corundum-type Mn2O3 / PBEsol (remark: doubtful) / ΔE_f -1.65 eV/atom [experimental value: Mn2O3 (phase not stated): formation enthalpy = -959.8 kJ/mol, or -1.99 eV/atom (298 K)]
Hf2RhCu3 (P4mm, #99), at 16 GPa / AM05 / DOS within ~0.2 eV of E_F 0.482 states/eV per atom
Li6AsP (P-6m2, #187) / LDA / volume 14.5 A^3/atom
TiGe (Cmcm, #63) / PBEsol / ΔE_f -0.68 eV/atom
BaHgAsH (P4/nmm, #129), -0.5% biaxial strain in the (001) plane / LDA / DOS within ~0.2 eV of E_F 0.130 states/eV per atom / strain energy E_s 0.239 meV/atom / direction-averaged in-plane stress σ_ip (positive for tension) -0.304 GPa
HfNb2C3 (P-3m1) / PBEsol (remark: without LO-TO splitting) / ω_max(Γ) 634 cm⁻¹
Ca2Ni (I4/mcm, #140) / HISS+SOC / calculated electronic band gap 0.00 eV
Y6P3TeS2 (C2/m, #12), +1.12% shear strain between [100] and [010] / r²SCAN (remark: without LO-TO splitting) / ω_max(Γ) 347 cm⁻¹
zinc-blende AlN, -3% uniaxial strain along [110] / PBEsol / strain energy E_s 9.848 meV/atom / uniaxial tensile stress (negative in compression) -10.18 GPa
Y2ScPt6Pd3 (C2/m, #12) / r2SCAN+SOC / DOS within ~0.4 eV of E_F 0.664 states/eV per atom / YPt2Pd–ScPt2Pd mixing energy (P4/mmm endmembers as reference) 9.630 meV/atom
NaCdBi (F-43m, #216) / PBEsol (remark: without LO-TO splitting) / ω_max(Γ) 161 cm⁻¹
TaV2C (Cmcm) / HSE06 / volume 11.6 A^3/atom
face-centered cubic Pd, +1.6% biaxial strain in the (110) plane / PBEsol / volume 14.8 A^3/atom [experimental value: unstrained Pd (Fm-3m): volume = 14.75 Å³/atom (diffraction)]
Au2CuSbSe4 (I-42m, #121), at 2 GPa / HSE06 / volume 24.8 A^3/atom
In3Ga3PAs5 (Pmm2, #25) / r2SCAN+SOC / electron effective mass m* 0.03 m0
MoAl (Cmcm, #63) / r²SCAN / volume 15.1 A^3/atom
SrPdP (P63/mmc) / PBEsol / DOS within ~0.2 eV of E_F 0.600 states/eV per atom / Voigt–Reuss–Hill shear modulus 34.75 GPa / E_Hill 91.46 GPa / C11 159.2 GPa / C12 98.40 GPa / C13 41.20 GPa
ScAg3As2O8 (C2/m, #12), +2% uniaxial strain along [010] / PBEsol / strain energy E_s 1.833 meV/atom / uniaxial tensile stress (negative in compression) 2.236 GPa
Cd2GeSiP4 (I-4, #82) / PET-OMAD-S (machine-learned potential) / C44 46.17 GPa / Poisson's ratio (Hill) 0.298 / aggregate compressional wave velocity V_P 5.343 km s⁻¹ / polycrystalline shear wave velocity 2.867 km s⁻¹ / θ_D^el 342.7 K
TaRuAs (F-43m, #216) / PBEsol / lowest q = 0 optical phonon frequency ν_opt (minus sign if imaginary) 180.4 cm⁻¹ / refractive index difference n_e − n_o 0.000
Mg2Cd3S2Te3 (Imm2) / r²SCAN / average ε_∞ 5.793 / directionally averaged long-wavelength refractive index 2.407
Li2TlAsI6 (R-3, #148), +2% uniaxial strain along [0001] / r²SCAN / mean transverse normal strain -0.321 %
GaB2P3 (P3m1), -0.8% biaxial strain in the (0001) plane / LDA (remark: doubtful: the k-mesh, or the interpolation on it, may be too coarse) / direction-averaged in-plane stress σ_ip (positive for tension) -1.985 GPa
Sr2ZnO2Br2 (C2/m, #12), -1% biaxial strain in the (100) plane / r²SCAN / calculated electronic band gap 4.30 eV
CsPN2 (Fd-3m, #227) / vdW-DF-cx (remark: doubtful) / hole effective mass m_h* harmonically averaged over directions 0.663 m0
NaLiMgTe2 (P3m1) / r²SCAN / calculated electronic band gap 2.58 eV
MgSnSe3 (R-3) / PET-OMat-S (machine-learned potential) / Voigt–Reuss–Hill shear modulus 19.62 GPa / E_Hill 52.28 GPa / C11 87.24 GPa / C12 44.46 GPa / C13 33.18 GPa / C33 75.74 GPa
SbGaF6 (R-3) / PBEsol / Voigt–Reuss–Hill shear modulus 19.79 GPa / E_Hill 40.50 GPa / C11 35.94 GPa / C12 -13.49 GPa / C13 14.16 GPa
Cu2CaGeTe4 (I-42m, #121) / HSE06 / calculated min. direct gap 1.613 eV
SrHSI (P63mc) / TPSS (remark: doubtful) / electron effective mass m* 0.65 m0
scheelite-type BaWO4, +3% biaxial strain in the (001) plane, other dimensions held / PBEsol (remark: without LO-TO splitting) / ω_max(Γ) 907 cm⁻¹ [experimental value: unstrained BaWO4 (scheelite, I41/a): highest zone-centre phonon = 926 cm⁻¹ (single crystal, 300 K, Raman scattering)]
VP2 (C2/m), -0.8% uniaxial strain along [001] / PET-MAD-S 1.6 (machine-learned potential) / lowest q = 0 optical phonon frequency ν_opt (minus sign if imaginary) 212.0 cm⁻¹